HSE06 predicts that cubic BAs has a calculated minimum direct band gap of 4.173 eV. In the lab, BAs (F-43m) shows a smallest direct gap of 4.12 eV (298 K, ellipsometry).
revPBE gives AlH3 [R-3c] (-2.25% biaxial strain in the (10-10) plane) a calculated minimum direct band gap of 2.530 eV. Experimentally, unstrained AlH3 (R-3c) has an optical gap of 3.72 eV (powder, UV-vis diffuse reflectance absorption edge).
GW (G0W0 from LDA) gives ordered Sn0.5Si0.5O2 [Cmmm] (-1% [100] uniaxial strain) a calculated minimum direct band gap of 3.946 eV.
PBE0@PBE predicts that MgO [Fm-3m] has a calculated minimum direct band gap of 7.315 eV. Measurements on it find a band gap of 7.8 eV (magnesia).
PBE0 gives Mg2SeTe [R3m] a calculated minimum direct band gap of 3.257 eV.
HSE06@PBE predicts that ZnSe [P63mc] has a calculated minimum direct band gap of 2.129 eV. Measurements on ZnSe (cubic, F-43m) find a band gap of 2.67 eV (300 K).
PBEsol gives KBiHf2O6 [Amm2] (biaxially strained by +1.5% in the (100) plane, cell otherwise fixed) a calculated minimum direct band gap of 3.868 eV.
HSE06@PBE gives InTe [R3m] a calculated minimum direct band gap of 0.655 eV. Measurements on InTe (tetragonal TlSe-type, I4/mcm) find a band gap of 0.4 eV (77 K, scanning tunnelling spectroscopy).